crystal, space group, system, theory, remark, result, measured
C2 Ge3 Pb5, Cm, -, optB86b-vdW, doubtful: it includes the strain energy of another functional's geometry, E_f 0.83 eV per atom, -
Ge1 Se1, R3̄m, "[11̄00], [112̄0] shear strain component = +3.6%", LDA, without LO-TO splitting, maximum zone-center phonon frequency (no LO-TO splitting) 254 cm^-1, "unstrained Ge1 Se1 (gamma, hexagonal layered, P63mc): highest zone-centre phonon 269 cm⁻¹ (Raman spectroscopy)"
Ir1 Nb6 Sn1, Pm3̄, -, PBEsol+DMFT, -, calculated VBM–CBM gap 0.00 eV, -
CoPb2, I4/mcm, -, PET-OMat-S (machine-learned potential), -, E_f 0.30 eV per atom, -